Crystal	Symmetry	Method	Result	experiment
Nb2CAs MAX phase	-	SCAN	lattice parameter a 3.327 Å; c 11.898 Å	a = 3.31, c = 11.9 Å (MAX phase)
CrCl2	Pnnm, orthorhombic	SCAN	lattice parameter a 5.995 Å; cell length b 6.662 Å; c 3.445 Å	a = 6.624, b = 5.974, c = 3.488 Å (X-ray powder diffraction, on the paper's own axes)
CdBi2S4	C2/m, monoclinic	revTPSS	lattice parameter a 13.113 Å; cell length b 3.984 Å; c 14.710 Å; angle β between lattice vectors a and c 116.10 °	a = 13.12, b = 3.986, c = 14.623 Å (single crystal, 296.2 K, single-crystal X-ray diffraction, on the paper's own axes)
CdI2-type TiCl2	-	PBE	lattice parameter a 3.443 Å; c 7.099 Å	a = 3.561, c = 5.875 Å
ureyite (CrNaSi2O6)	-	r2SCAN+U	lattice parameter a 9.593 Å; cell length b 8.714 Å; c 5.280 Å; angle β between lattice vectors a and c 107.68 °	a = 9.572, b = 8.709, c = 5.268 Å (single crystal, single-crystal X-ray diffraction, on the paper's own axes)
β-SrCN2	R-3m, rhombohedral	optB88-vdW	lattice parameter a 3.950 Å; c 15.185 Å	a = 3.973, c = 15.028 Å (293 K, diffraction)
Mn2Sc Laves phase	-	rev-vdW-DF2	lattice parameter a 4.839 Å; c 8.071 Å	a = 5.033, c = 8.278 Å (MgZn2 type (C14))
Sc5Ge3	P63/mcm	PBE	lattice parameter a 7.967 Å; c 5.905 Å	a = 7.94, c = 5.88 Å (hexagonal)
OsTe2	Pa-3, cubic	SCAN	lattice parameter a 6.385 Å	a = 6.382 Å (pyrite type)
RhAs3	Im-3, cubic	BLYP	lattice parameter a 8.740 Å	a = 8.443 Å
CuV2S4	Fd-3m	optB88-vdW	lattice parameter a 9.847 Å	a = 9.808 Å (295 K, powder X-ray diffraction)
chalcopyrite MnGeAs2	-	r2SCAN	lattice parameter a 5.827 Å; c 11.072 Å	-